Computed values

Task: estimate the PET-OMAD-S (machine-learned potential) result for LiAlW2O8 (space group No. 3) (-0.75% biaxial strain in the (100) plane).
Answer: cell volume per atom 10.2 A^3/atom

Q: What does CHGNet 0.3.0 (machine-learned potential) give for KMgCO3F (space group No. 187)?
A: The cell volume per atom is 12.8 A^3/atom.

Q: What does PBEsol give for LiLu4GaS8 (space group No. 216)?
A: The cell volume per atom is 22.2 A^3/atom.

Q: What does PET-MAD-S 1.6 (machine-learned potential) give for Lu2AgTl (space group No. 225) (at 6 GPa)?
A: The cell volume per atom is 22.0 A^3/atom.

When MgSiO3 (Pbca) is measured, the volume is 10.39 Å³/atom (diffraction).
Q: What does PBEsol give for magnesium metasilicate (space group No. 161)?
A: The cell volume per atom is 8.6 A^3/atom.

Task: estimate the LDA result for MgZn3O4 (space group No. 38).
Answer: cell volume per atom 12.1 A^3/atom

Q: What does MACE-MPA-0 (machine-learned potential) give for Cr3SnO8 (space group No. 12) (at 3 GPa)?
A: The cell volume per atom is 10.5 A^3/atom.

Task: estimate the AM05 result for AlGa4 (space group No. 125).
Answer: cell volume per atom 18.2 A^3/atom

Q: What does PBEsol give for HfZr3S8 (space group Cmmm)?
A: The cell volume per atom is 19.5 A^3/atom.

Task: estimate the SevenNet-l3i5 (machine-learned potential) result for Pb2HfTiO6 (space group No. 25).
Answer: cell volume per atom 13.9 A^3/atom

Q: What does PBE+D3(BJ) give for AlB5N4P2 (space group No. 156)?
A: The cell volume per atom is 10.5 A^3/atom.

Q: What does rVV10 give for Ge2SSe (space group No. 1)?
A: The cell volume per atom is 23.7 A^3/atom.

Q: What does PBE give for SnSi3C2Ge2 (space group No. 6)?
A: The cell volume per atom is 16.3 A^3/atom.

As measured, GeTe (Fm-3m) has a volume of 26.81 Å³/atom (diffraction).
Q: What does LDA give for rhombohedral germanium telluride?
A: The cell volume per atom is 25.4 A^3/atom.

In the lab, SiC (24-layer polytype, R3m) at ambient pressure shows a volume of 10.37 Å³/atom (diffraction).
Q: What does SevenNet-l3i5 (machine-learned potential) give for 24R-SiC (space group R3m) (at 6 GPa)?
A: The cell volume per atom is 10.2 A^3/atom.

Q: What does PBEsol give for MgCd2Zn3O6 (space group Cm) (+1.2% biaxial strain in the (100) plane)?
A: The cell volume per atom is 13.3 A^3/atom.

Task: estimate the MACE-MPA-0 (machine-learned potential) result for Ag2CuBi (space group No. 156).
Answer: cell volume per atom 20.8 A^3/atom

Task: estimate the PBE+D3(BJ) result for Sn3Ge3Si2 (space group Pmm2).
Answer: cell volume per atom 26.9 A^3/atom

Task: estimate the GFN1-xTB (tight binding) result for Ge3Si5 (space group No. 156) (-3% biaxial strain in the (0001) plane).
Answer: cell volume per atom 21.8 A^3/atom

Q: What does MACE-MPA-0 (machine-learned potential) give for MgZnGeO4 (space group No. 74)?
A: The cell volume per atom is 11.0 A^3/atom.

Q: What does PBEsol+D3 give for wurtzite aluminum phosphide (space group No. 186)?
A: The cell volume per atom is 20.4 A^3/atom.

Task: estimate the PBEsol result for InAlO3 (space group No. 221).
Answer: cell volume per atom 10.0 A^3/atom

Experimentally, unstrained BiVO4 (I41/amd) has a volume of 14.63 Å³/atom (diffraction).
Q: What does MACE-MPA-0 (machine-learned potential) give for tetragonal zircon bismuth vanadate (space group No. 141) (-2.4% biaxial strain in the (001) plane)?
A: The cell volume per atom is 14.4 A^3/atom.

Q: What does PET-OMat-S (machine-learned potential) give for β-platinum dioxide (+1.2% biaxial strain in the (001) plane)?
A: The cell volume per atom is 11.2 A^3/atom.

Task: estimate the MACE-MPA-0 (machine-learned potential) result for Sr2HfPbO6 (space group Pmm2).
Answer: cell volume per atom 15.1 A^3/atom

Q: What does MACE-MPA-0 (machine-learned potential) give for IrCu3Al8 (space group No. 5)?
A: The cell volume per atom is 15.2 A^3/atom.

Task: estimate the PBEsol result for V2STe2 (space group No. 187).
Answer: cell volume per atom 21.3 A^3/atom

As measured, SiO2 (P3221) has a volume of 12.62 Å³/atom (diffraction).
Task: estimate the non-SCC DFTB (tight binding) result for α-quartz silica.
Answer: cell volume per atom 12.3 A^3/atom

Q: What does PBEsol give for GeSi3 (space group No. 8) (-1.5% uniaxial strain along [100])?
A: The cell volume per atom is 20.6 A^3/atom.

Task: estimate the PBE result for Ti3Mn3Sn2 (space group No. 187) (-0.5% uniaxial strain along [0001]) (remark: doubtful).
Answer: cell volume per atom 16.4 A^3/atom

Q: What does optB88-vdW give for HfSnO4 (space group No. 65) (-2.4% uniaxial strain along [100])?
A: The cell volume per atom is 12.4 A^3/atom.

Q: What does PET-MAD-S 1.6 (machine-learned potential) give for Si5C3Ge2 (space group No. 44) (+2% uniaxial strain along [001])?
A: The cell volume per atom is 13.7 A^3/atom.